Rb₂PdPtO₄ (space group Amm2, #38), (010) slab, 4.9-Å-thick slab
functional: hybrid DFT (HSE06)
computed bandgap: 0.0 eV

Sn$_{7}$Ge$_{3}$Si$_{4}$ (space group Cm)
functional: MS0
DOS near E$_{F}$ (about ±0.4 eV): 0.134 states/eV per atom

CaLa$_{2}$Ni$_{2}$(100) slab (space group Cmmm), 8.3 Å film
functional: DFT (PBEsol)
electron work function: 2.4 eV

ScHfIrCu(110) slab (space group F-43m), 4.5 Å film
functional: DFT (PBEsol)
electron work function: 3.7 eV

Ti3AlN (space group Cmcm)
functional: DFT (r2SCAN)
lattice parameter along the a axis: 3.059 Å
unit cell dimension b: 10.74 Å
c: 8.414 Å
mass density: 4.436 g/cc
average nearest-neighbor distance ⟨d$_{NN}$⟩: 2.208 Å
mean bond length at the N site for 6-fold coordination: 2.084 Å

Fe (space group P6/mmm)
functional: MACE-MPA-0 (machine-learned potential)
cell volume per atom: 12 Å3/atom
measured: Fe (Im-3m): volume 11.64 Å³/atom (10 K, diffraction)

MgZn$_{5}$S$_{2}$Se$_{4}$ (space group Cm), neutral Zn monovacancy (site 1 of 5), 24-atom cell
functional: vdW-DF2
remark: doubtful: the moment doesn't fit the electron count, so bands are partly filled on this k-mesh
M$_{tot}$ per cell: 0.772 μB
largest local spin magnetic moment μ$_{spin}$: 0.156 μB

SrY$_{4}$In$_{5}$(101) slab (space group P4/mmm), 11.1 Å film
functional: rev-vdW-DF2
remark: doubtful: it includes the strain energy of another functional's geometry
surface energy σ: 1.2 J/m2

Cu$_{2}$I$_{4}$BrCl (space group Pm)
functional: SevenNet-l3i5 (machine-learned potential)
isotropic shear modulus μ (Hill approximation): 4.75 GPa
E$_{Hill}$: 12.78 GPa
frequency of the highest optical mode at Γ in the computed cell: 175.0 cm-1
excess enthalpy over a mechanical mixture of P21/m CuI$_{2}$Br and P21/m CuI$_{2}$Cl: 1.072 meV/atom
polycrystalline Poisson's ratio ν (Hill average): 0.344
speed of sound (longitudinal, polycrystalline): 2.076 km/s

Sr$_{2}$Ni$_{3}$ (space group P-3m1)
functional: PBEsol+SOC
DOS near E$_{F}$ (about ±0.2 eV): 0.893 states/eV per atom

Cr3CN (space group Cmcm)
functional: DFT (r2SCAN)
DOS near E$_{F}$ (about ±0.4 eV): 0.835 states/eV per atom

Cs2VF4 (space group I4/mmm)
functional: HSE03
remark: not the ground state
computed bandgap: 2.9 eV

Fe$_{3}$S(100) slab (space group I-4), 8.9 Å film
functional: PET-OMat-S (machine-learned potential)
surface energy σ: 1.0 J/m2

BaPdGa (space group P63/mmc), neutral O interstitial, 24-atom cell, from the pure elements
functional: SevenNet-0 (machine-learned potential)
formation energy: -3.3 eV

VIr$_{2}$(001) slab (space group I4$_{1}$/amd), 17.3 Å film
functional: DFT (r2SCAN)
magnetization M: 0.2 μB per atom

Sr$_{2}$CoNbO$_{6}$ (space group Fm-3m), Sn on the Co site, 1 in 4
functional: DFT (r2SCAN)
remark: doubtful: two programs disagree under PBEsol
M$_{tot}$ per cell: 11 μB